Computed values

Calculations on tetragonal NiCuIn4 in No. 97 with PBEsol yield a bulk modulus B of 87 GPa.

Calculations on cubic NbFe4Au in No. 216 with MACE-MPA-0 (machine-learned potential) yield a bulk modulus B of 179 GPa.

Calculations on monoclinic NbMo3Pd8 in No. 12 with PET-OMat-S (machine-learned potential) yield a bulk modulus B of 197 GPa.

With PET-OMAD-S (machine-learned potential), we obtain for tetragonal Cu2TlInSe4 in No. 82 a bulk modulus B of 57 GPa.

Calculations on CoBiS4 in C2/m with rVV10 yield a bulk modulus B of 49 GPa.

Calculations on tetragonal CuGa4AlTe8 in No. 111 with PBEsol yield a bulk modulus B of 36 GPa.

Calculations on trigonal ordered Cs0.5Na0.5ZnP in No. 164 with PET-OMat-S (machine-learned potential) yield a bulk modulus B of 39 GPa.

Calculations on Ti2Ru3Ga in P4/mmm with MACE-MPA-0 (machine-learned potential) yield a bulk modulus B of 221 GPa.

With PBEsol, we obtain for ZrTiSb in P4/nmm a bulk modulus B of 128 GPa.

With PBEsol, we obtain for monoclinic LuTaSe4 in No. 13 a bulk modulus B of 69 GPa.

Calculations on trigonal Cd5HgTe6 in No. 156 with Stillinger-Weber (force field) yield a bulk modulus B of 43 GPa.

Calculations on tetragonal beryllium monosulfide in No. 136 with r2SCAN yield a bulk modulus B of 90 GPa. Experiment gives BeS (F-43m) a bulk modulus of 105 GPa.

With LDA, we obtain for rhombohedral CdInPSe in No. 160 a bulk modulus B of 65 GPa.

With PBEsol, we obtain for orthorhombic PbZn3S2Se2 in No. 35 a bulk modulus B of 47 GPa.

With SevenNet-0 (machine-learned potential), we obtain for trigonal GaB2P3 in No. 156 a bulk modulus B of 119 GPa.

With PET-OMat-S (machine-learned potential), we obtain for hexagonal Ta2Ti3CN4 in No. 187 a bulk modulus B of 272 GPa.